Calculations on rock-salt sodium bromide (space group Fm-3m, cubic) (pressurized to 4 GPa) with GGA-PBEsol yield a volume of 22.7 Å³/atom. In the lab, NaBr (Fm-3m) at ambient pressure shows a volume of 26.64 Å³/atom (diffraction).
Calculations on LaCuAs₂ (space group P4/nmm, tetragonal) with PET-OMAD-S (machine-learned potential) yield a formation energy of -0.89 eV/atom.
With optB88-vdW, we obtain for TiWCuAl (space group F-43m) a density of states within about 0.2 eV of the Fermi level of 0.882 states/eV per atom and a mean Fermi velocity of 2.038 10⁵ m/s.
Calculations on NbAu₇ (space group Im-3m, cubic) with DFT-LDA yield an elastic constant C11 of 188.7 GPa, an elastic constant C12 of 198.4 GPa and an elastic constant C44 of 43.47 GPa.